First-principles data

[HSE06] KPbF3 in R3c, rhombohedral: computed min. direct gap = 5.72 eV
[r2SCAN+rVV10] LaPtPb in P-62m, hexagonal: mass density = 12.19 g/cm3, energy above the convex hull of competing phases = -55 meV per atom, atomization energy per atom = 5.49 eV/atom, density of states at the Fermi level = 0.37 per eV per atom
[r2SCAN+rVV10] InSbO4 in P2/c: mass density = 6.95 g/cm3, atomization energy per atom = 4.59 eV/atom; vs lab value: InSbO4 (tetragonal, P42/mnm): density = 6.89 g/cm³ (calculated from lattice parameters)
[r2SCAN] Sc3MoIr2Si3 in Amm2, orthorhombic: ΔHf = -0.96 eV/atom
[RPBE] −1%-strained Cu/Ru(0001) surface at 100 Pa and 200 °C: lowest energy of exchange with the subsurface layer = 1.44 eV, energy barrier for O + H = 1.19 eV
[r2SCAN] Zr2Pt2GaSb in I-42d, tetragonal: net spin moment = 0.00 μB per atom
[r2SCAN+rVV10, with faces that PET-OMat relaxed and DFT didn't] 1T-lithium titanium disulfide in P-3m1, trigonal, face: (0 0 1): E_form (5 nm NP, MLFF-only slab relaxation) = -1.589 eV/atom
[HSE06] InTiSBr5 in P-1, triclinic: computed energy band gap = 2.63 eV
[VASP (PBE)] type-A epitaxial NiSi2 on 2.5 × 10²⁰ cm⁻³ doped Si with 1/3 phosphorus occupancy in plane 2: n-type Schottky barrier height = -0.160 eV, Fermi level depth in the slab's bands = 0.16 eV, base-10 logarithm of the contact resistivity to p-type material = -7.92 Ω cm²
[r2SCAN] TiBH in R-3m, rhombohedral: cell volume per atom = 7.8 A^3/atom
[r2SCAN+rVV10] chalcopyrite InGaP2 in I-42d: net spin moment = 0.00 μB per atom
[r2SCAN+U] caesium hexafluoronickelate(IV) in Fm-3m, cubic: ΔHf = -2.42 eV/atom
[r2SCAN+rVV10] K3Ag3Bi2 in R-3m, rhombohedral: ΔHf = -0.31 eV/atom
[r2SCAN] β-lead(II) tellurite: cell volume per atom = 17.3 A^3/atom; vs lab value: PbTeO3 (C2/c): volume = 17.79 Å³/atom (diffraction)
[r2SCAN] KP4N7 in Pmn21, orthorhombic: shear elastic modulus = 94 GPa, Young's modulus = 223 GPa
[VASP (PBEsol, Makov-Payne)] HfO2 with an O vacancy on a threefold site next to Sn (Δμ(O) = −1 eV): thermal depth of the first trapped electron = 1.80 eV, relaxation energy (1st e⁻) = 1.35 eV, effective correlation energy U_eff = -0.512 eV, BE = 0.393 eV
[VASP (mBJ)] 40 µm of 3C-GaN, doped to 2e15 cm⁻³: E_crit = 1.81 MV/cm
[r2SCAN] RaCeN2 in R-3m: ΔHf = -1.08 eV/atom
[r2SCAN] α-TiAu(110) slab: workfunction = 4.56 eV
[RPBE] LaNiP(10-12) slab in P63/mmc, hexagonal: ΔE_ads of undissociated N2 at the RPBE level = -0.61 eV, RPBE energy of N2 fragments coadsorbed on neighboring sites = -0.14 eV
[HSE06] gallium oxide hydroxide in P21/c, monoclinic: computed energy band gap = 5.16 eV; vs lab value: GaO(OH) (Pnma): band gap = 4.9 eV (nanostructure, UV-vis absorption)
[our DFT code (r2SCAN)] lithium-doped SnO with a dopant concentration of 10^19.6 cm⁻³, grown at 700 °C with anion share 1 and a hydrogen partial pressure of 10^0 bar (remark: hydrogen from H2 or its compound with the anion, whichever gives it the lower chemical potential; in holes, at the solubility limit): base-10 logarithm of the doping limit per cm³ = 20.23
[r2SCAN] HfZr2(21-31) slab in P-6m2, hexagonal: surface energy per unit area = 1.99 J m⁻²
[r2SCAN+rVV10] LaZrSb in I4/mmm, tetragonal: cell volume per atom = 27.9 A^3/atom